{"compound": "Ga2Al2BAs5", "space_group": "P1", "system": "P1-type order, 63% pairs of dissimilar atoms", "method": "MACE-MPA-0+D3(BJ) (machine-learned potential)", "formation energy from the elements [eV per atom]": -0.20}
{"compound": "NbIrAgAl", "space_group": "P42/mmc", "system": "with the lattice vectors of NbIrCuAl", "method": "SCAN", "mean density of states in a window of roughly ±0.2 eV centred on E_F [states/eV per atom]": 0.412}
{"compound": "MgCd3Zn2S6", "space_group": "P3m1", "system": "ε_biax = -3% in the (11-20) plane", "method": "HSE06", "volume [Å3/atom]": 22.5}
{"compound": "CoNiFe6", "space_group": "Cmmm", "system": "[010], [100] shear strain component = +4.5%", "method": "r²SCAN", "magnetic moment [μ_B/atom]": 2.34}
{"compound": "BiCrCl6", "space_group": "C2", "system": "spins 120° spiral", "method": "LDA", "magnetic moment [μ_B/atom]": 0.00}
{"compound": "C6Al2Cl10N2S4", "space_group": "P-1", "system": "pressure: 6 GPa", "method": "HISS", "calculated lowest direct bandgap [eV]": 1.823, "directional harmonic mean hole mass ⟨1/m_h*⟩⁻¹ [m₀]": 3.301}
{"compound": "C4H15B11Br6Sn", "space_group": "P-1", "method": "PBEsol+D3", "calculated lowest direct bandgap [eV]": 3.665}
{"compound": "LiMgPdSn-type CrFeCoGe", "method": "PBEsol", "remark": "without LO-TO splitting", "highest phonon wavenumber at q = 0 (without LO–TO splitting) [cm^-1]": 260}
{"compound": "Zn2LaAuTe4", "space_group": "P2/m", "system": "pressure: 4 GPa", "method": "r²SCAN", "remark": "doubtful: the cells may differ in a second way, such as a distortion that only some of them made, so their differences needn't come from the stated change", "cell parameter a [Å]": 6.851, "length of lattice vector b [Å]": 4.156, "lattice parameter c [Å]": 7.553, "density ρ [g/cm3]": 7.798, "average nearest-neighbor distance [Å]": 2.728, "minimum distance from Zn to its nearest neighbors [Å]": 2.647}
{"compound": "Al4BNP4", "space_group": "R3m", "method": "PBEsol", "formation energy from the elements [eV per atom]": -0.43}
{"compound": "ordered NaMgAs0.5P0.5", "space_group": "P-4m2", "method": "r²SCAN", "formation energy from the elements [eV per atom]": -0.69}
{"compound": "Fe3Sn", "space_group": "P63/mmc", "system": "ε_biax = -0.5% in the (10-10) plane", "method": "HSEsol", "magnetic moment [μ_B/atom]": 2.13, "experiment": "Fe3Sn (P63/mmc): net moment = 1.7 μB/atom (at 2 K, by SQUID magnetometry, on a single crystal)"}
{"compound": "HfSnPt2Se8", "space_group": "P2/m", "system": "ε_biax = +0.75% in the (001) plane", "method": "HSE06", "calculated bandgap energy [eV]": 0.74}
{"compound": "BaSiAs2O8", "space_group": "C2/m", "method": "SevenNet-0 (machine-learned potential)", "bulk modulus B [GPa]": 66}
{"compound": "CdAlSbTe", "space_group": "R3m", "method": "RPA@r2SCAN", "formation energy from the elements [eV per atom]": -0.41}
{"compound": "NaAuC2", "space_group": "P4/mmm", "system": "biaxially strained by +2% in the (001) plane, cell otherwise fixed", "method": "PET-MAD-S 1.6 (machine-learned potential)", "energy relative to the unstrained structure [meV atom⁻¹]": 2.866, "half-trace of the in-plane stress tensor (compression negative) [GPa]": 1.245}